Computed values

Task: estimate the PBEsol result for TaVMo8Si6 [C2].
Answer: near-Fermi-level density of states (DOS, window half-width ≈ 0.4 eV) 0.631 states/eV per atom

Q: What does r2SCAN give for Ag2Te3 [Immm]?
A: The formation energy is 0.03 eV atom⁻¹.

In the lab, Pb3Sr (P4/mmm) shows a volume of 30.84 Å³/atom (diffraction).
Q: What does HSE06 give for Pb3Sr [Pm-3m]?
A: The volume is 31.3 A^3/atom.

Task: estimate the MGGAC result for the (101) surface of Hf5Ru4Co [P4/mmm] (9.4 Å film).
Answer: near-Fermi-level density of states (DOS, window half-width ≈ 0.2 eV) 0.377 states/eV per atom

Q: What does EAM (force field) give for the (0 0 1) Pd2Ti surface [I4/mmm] (4.3 Å film)?
A: The surface formation energy is 1.61 J m⁻².

Q: What does PBEsol give for AgPd3Ti2 [P4/mmm]?
A: The near-Fermi-level density of states (DOS, window half-width ≈ 0.2 eV) is 1.071 states/eV per atom, the isotropic shear modulus μ (Hill approximation) is 44.99 GPa, the VRH Young's modulus is 123.4 GPa, the elastic modulus C11 is 206.0 GPa, the elastic modulus C12 is 111.5 GPa and the elastic modulus C13 is 152.9 GPa.

Q: What does BEEF-vdW give for the (11-20) Ga2Zn2Pt2Mg surface [R-3m] (8.6 Å film) (remark: doubtful: it includes the strain energy of another functional's geometry)?
A: The surface formation energy is 0.95 J m⁻².

Task: estimate the HSE06 result for the (1 0 0) In5Cu surface [I4/mcm] (10.4 Å film).
Answer: theoretical E_gap 0.00 eV